Computed values

DFT-PBEsol run on MgTe [I4/mmm], under +1.5% of biaxial strain in the (001) plane finished: calculated largest energy gap near the Fermi level = 0.307 eV, calculated HOMO-LUMO energy gap ΔEHL = 0.307 eV; vs experimental value: unstrained MgTe (phase not stated): band gap = 3.49 eV
DFT-PBE run on ZnCd2STe2 [P3m1], neutral Te antisite on the Cd site (next to 3 S and 1 Te), 24-atom supercell finished: calculated largest energy gap near the Fermi level = 0.395 eV, calculated HOMO-LUMO energy gap ΔEHL = 0.395 eV
PBE0 run on Cd3ZnS4 [P-42m], neutral Zn interstitial, under -0.5% of biaxial strain in the (001) plane, 32-atom cell finished: calculated largest energy gap near the Fermi level = 2.117 eV, calculated HOMO-LUMO energy gap ΔEHL = 2.117 eV
rSCAN run on ordered SnGe0.5Si1.5N4 [Pm] finished: calculated largest energy gap near the Fermi level = 2.221 eV, calculated HOMO-LUMO energy gap ΔEHL = 2.221 eV
DFT-PBE run on InScZnO4 [R3m], neutral O vacancy (next to 1 Sc and 3 Zn), 28-atom cell finished: calculated largest energy gap near the Fermi level = 1.201 eV, calculated HOMO-LUMO energy gap ΔEHL = 1.201 eV
HSE06@PBE run on HfZr2SiO8 [I-4], neutral Si-on-Zr antisite (8-fold site), 24-atom cell finished: calculated largest energy gap near the Fermi level = 5.264 eV, calculated HOMO-LUMO energy gap ΔEHL = 5.264 eV
HSE06@PBE run on Zn3Ta2O8 [C2/c], neutral O vacancy (site 4 of 4), 26-atom cell finished: calculated largest energy gap near the Fermi level = 3.024 eV, calculated HOMO-LUMO energy gap ΔEHL = 3.024 eV; vs experimental value: undoped Zn3Ta2O8 (C2/c): band gap = 4.5 eV (powder, UV-Vis diffuse reflectance)
DFT (LDA) run on ScIn4GaN6 [P3m1], Ge substituting for In (site 2 of 4), 1 in 12 finished: calculated largest energy gap near the Fermi level = 0.243 eV, calculated HOMO-LUMO energy gap ΔEHL = 0.000 eV
HSE06@PBE run on Cd6SSe2Te3 [P3m1], neutral Se antisite on the Te site (site 3 of 3), 36-atom supercell finished: calculated largest energy gap near the Fermi level = 0.841 eV, calculated HOMO-LUMO energy gap ΔEHL = 0.841 eV
DFT-HSE06 run on ordered Ge0.5Si2.5N4 [R-3m] finished: calculated largest energy gap near the Fermi level = 3.838 eV, calculated HOMO-LUMO energy gap ΔEHL = 3.838 eV
r2SCAN+rVV10 run on HfSn3O8 [C222], Sb substituting for Sn (site 2 of 2), 1 in 12 finished: calculated largest energy gap near the Fermi level = 2.753 eV, calculated HOMO-LUMO energy gap ΔEHL = 0.000 eV
PBE+D3(BJ) run on orthorhombic SiS2 [Ibam], P-on-S substitution, 1 of 24 replaced finished: calculated largest energy gap near the Fermi level = 1.612 eV, calculated HOMO-LUMO energy gap ΔEHL = 0.751 eV